RbScTe3Zn [#63] | r²SCAN+rVV10 | computed E_g^dir (with SOC): 1.00 eV
CuPd4Sn [#12] | r2SCAN | zz component of the Cu electric-field-gradient tensor in its principal axis system: 2.55 ×10²¹ V/m² | EFG asymmetry parameter η at the Cu site: 0.43 | magnitude of C_Q(Cu): 13.6 MHz | max. NQR freq. (Cu): 7.00 MHz | zz component of the Sn electric-field-gradient tensor in its principal axis system: -5.13 ×10²¹ V/m² | EFG asymmetry parameter η at the Sn site: 0.87
Ga3GeNb12 [#47] | r2SCAN | n(Nb 4d) per atom summed over filled states: 4.3 | occupied Nb 4d band centre relative to E_F: -1.91 eV | n(Ga 4s) per atom summed over filled states: 1.0 | occupied Ga 4s band centre relative to E_F: -7.08 eV | n(Ga 4p) per atom summed over filled states: 2.3 | occupied Ga 4p band centre relative to E_F: -2.67 eV
orthorhombic Re2U | r2SCAN | volume: 18.2 Å³/atom; vs experiment: volume 18.12 Å³/atom (diffraction)
Ga3Hf3NiRh2 [#189] | r2SCAN | density of states at the Fermi level: 0.40 per eV per atom
Ni6SbY12 [#204], 121Sb nuclear gamma resonance (NGR) spectrum | r2SCAN | δ_IS (Sb, rel. to InSb): 1.56 mm/s | signed quadrupole coupling constant (QCC) of Sb: 0.00 mm/s
Co2Ga4IrNi [#166] | r2SCAN | elastic stiffness C11: 294 GPa | elastic stiffness C12: 133 GPa | elastic stiffness C13: 117 GPa | elastic stiffness C33: 317 GPa | elastic stiffness C44: 61.4 GPa | elastic stiffness C14: -25.2 GPa
O10SnTi4 [#2] | r2SCAN | electron effective mass: 1.70 m0
WNiB [Pnma] | r2SCAN | zz component of the W electric-field-gradient tensor in its principal axis system: -9.17 ×10²¹ V/m² | EFG asymmetry parameter η at the W site: 0.49 | zz component of the Ni electric-field-gradient tensor in its principal axis system: 2.85 ×10²¹ V/m² | EFG asymmetry parameter η at the Ni site: 0.26 | magnitude of C_Q(Ni): 11.2 MHz | max. NQR freq. (Ni): 5.65 MHz
ZrNiAl3 [Pnma] | r2SCAN | modulus of elasticity in shear: 77.9 GPa | E: 194 GPa | Poisson's ratio: 0.24 | mass density: 4.84 g/cm³ | bulk modulus of elasticity: 126 GPa | Ranganathan–Ostoja-Starzewski anisotropy index: 0.22
TlBO2 [P41] | r2SCAN | n(O 2p) per atom summed over filled states: 4.9 | occupied O 2p band centre relative to the VBM: -3.36 eV
C8H5Cl2NO [#14] | r²SCAN+rVV10 | n(C 2p) per atom summed over filled states: 2.6 | occupied C 2p band centre relative to the VBM: -5.10 eV | n(H 1s) per atom summed over filled states: 0.6 | occupied H 1s band centre relative to the VBM: -6.13 eV | n(O 2p) per atom summed over filled states: 4.6 | occupied O 2p band centre relative to the VBM: -3.90 eV
Cs2BaSn2Se4 [C2/m] | r²SCAN+SOC | hole-band spin splitting: 0.00 meV | coefficient α of the SOC-induced valence-band spin splitting: 0.00 eV Å | conduction-band spin splitting: 0.00 meV | linear spin-splitting coefficient of the conduction band: 0.00 eV Å
C13H21NO2S2 [#4] | r²SCAN+rVV10 shifted to the HSE06 gap | direct absorption onset at α = 1 μm⁻¹: 5.09 eV | computed optical absorption onset relative to E_g: 0.05 eV | direct absorption onset at α = 10 μm⁻¹: 5.09 eV | α at 589 nm (direct transitions only): 0.00 per μm | maximum theoretical PV efficiency for a 0.5-micrometer-thick absorber (direct absorption only): 0.0 %
AsBa2Pd4Sn3 [#115] | r2SCAN | interband contribution to ε_2 at 0.5 eV: 76 | interband contribution to ε_2 at 0.75 eV: 48 | interband contribution to ε_2 at 1 eV: 27 | interband contribution to ε_2 at 1.25 eV: 35 | interband contribution to ε_2 at 1.5 eV: 22 | interband contribution to ε_2 at 2 eV: 9.4
Mg2Ni3P [#166] | r2SCAN | ρλ along the worst axis: 16.7 ×10⁻¹⁶ Ω m²